DFT results

PBEsol run on Ru1 Zn2 Zr1 [P4/mmm] finished: lowest zone-center optical phonon frequency (negative if imaginary) = 103.6 cm⁻¹
PET-MAD-S 1.6 (machine-learned potential) run on Al3 Ir1 Ti1 [P3m1] (remark: without LO-TO splitting) finished: top zone-centre optical mode = 384 cm⁻¹
HSE06 run on B2 Ga2 In1 Sb5 [R3m] finished: ΔEf = 0.21 eV per atom
PET-MAD-S 1.6 (machine-learned potential) run on Mg1 Pb3 Se2 Te2 [R3m] finished: c44 = 29.40 GPa, VRH Poisson's ratio = 0.294, longitudinal sound speed in the polycrystalline material = 3.107 km s⁻¹, shear sound speed (polycrystalline) = 1.679 km s⁻¹, Debye temperature from elastic constants = 179.5 K
PBEsol run on Ag2 K1 S1 Sb1 Se3 [Cm] finished: G_VRH = 8.63 GPa, aggregate Young's modulus Y (VRH) = 23.34 GPa, VRH Poisson's ratio = 0.352, longitudinal sound speed in the polycrystalline material = 2.759 km s⁻¹, shear sound speed (polycrystalline) = 1.317 km s⁻¹
SevenNet-l3i5 (machine-learned potential) run on Ni3RhZr8 [P422] finished: ΔEf = -0.38 eV per atom
PET-OMat-S+D3(BJ) (machine-learned potential) run on stannite Cu2ZnSiTe4 [I-42m], ε_biax = +1.2% in the (100) plane finished: lowest zone-center optical phonon frequency (negative if imaginary) = 48.00 cm⁻¹
LDA run on Nb1 S8 Ta2 V1 [Pmm2] (remark: doubtful: it includes the strain energy of another functional's geometry) finished: ΔEf = -1.14 eV per atom
SG4 run on Al1 F6 Rb1 Sn1 [P1] finished: CBM effective mass = 1.10 m₀
PBEsol run on Ag1 Mg4 Rh1 [P4/mmm] finished: c33 = 68.88 GPa, c44 = 61.90 GPa, direction-averaged Drude plasma frequency = 5.766 eV, basal-plane Drude plasma energy ħω_p = 6.012 eV, c-axis Drude plasma frequency = 5.241 eV, ρ0λ averaged over transport directions = 14.08 10⁻¹⁶ Ω m²
PBEsol run on Cs2NaGaBr6 [Fm-3m] finished: ΔEf = -1.50 eV per atom
r2SCAN run on Ca2 I1 N1 [P6_3/mmc], (10-10)-plane biaxial strain: +3%, cell clamped out of plane finished: calculated Eg^dir = 2.731 eV
SevenNet-0 (machine-learned potential) run on Fe2 Ir1 Zn1 [P4/mmm] finished: volume per atom = 13.1 Å³/atom
r2SCAN run on HgTe [F-43m], +1.2% biaxial strain in the (001) plane finished: volume per atom = 35.8 Å³/atom; vs measured: unstrained HgTe (F-43m): volume = 33.85 Å³/atom (diffraction)
SevenNet-l3i5 (machine-learned potential) run on B1 Ca2 Pt1 [R3m] finished: G_VRH = 13.92 GPa, aggregate Young's modulus Y (VRH) = 37.48 GPa, c11 = 100.6 GPa, c12 = 60.70 GPa, c13 = 10.22 GPa, c33 = 49.51 GPa
r2SCAN run on Ir1 Pd1 [P-6m2] (remark: without LO-TO splitting) finished: top zone-centre optical mode = 206 cm⁻¹
AM05 run on F6 Ge1 Hg1 [R-3] finished: lowest zone-center optical phonon frequency (negative if imaginary) = 96.61 cm⁻¹
r²SCAN+D3(BJ)-ATM run on Na2LiAg3C6 [R32], +1.5% uniaxial strain along [11-20] finished: mean electronic dielectric constant ε∞ = 3.566, n∞ (orientational average) = 1.888
r2SCAN run on Ca1 Cu2 Ge1 S4 [I222] finished: crystal density = 3.743 g/cm³, ⟨dNN⟩ = 2.316 angstrom, unit-cell parameter a = 5.883 angstrom, lattice constant b = 5.885 angstrom, unit-cell edge length c = 9.431 angstrom, average distance from the Cu site to its 5 nearest neighbors = 2.623 angstrom
r2SCAN run on MgLaAu2Zn2 [P-3m1] finished: ΔEf = -0.61 eV per atom
PBEsol run on WTa2V3C3 [P3m1] finished: K0 = 260 GPa
vdW-DF-cx run on Nb1 O7 Sc2 Si1 [Cm], at the lattice parameters of Sc2NbVO7 (remark: doubtful: a missing or small moment may come from starting with too little spin, or none) finished: electronic DOS in a window of about ±0.4 eV centered on the Fermi energy = 0.417 states/eV per atom
r²SCAN+rVV10 run on NbNi2Si3 [P-4m2] finished: ΔEf = -0.36 eV per atom
AM05 run on PtAu2Zn [P4/mmm], on the lattice of NiAu2Zn finished: electronic DOS in a window of about ±0.2 eV centered on the Fermi energy = 0.226 states/eV per atom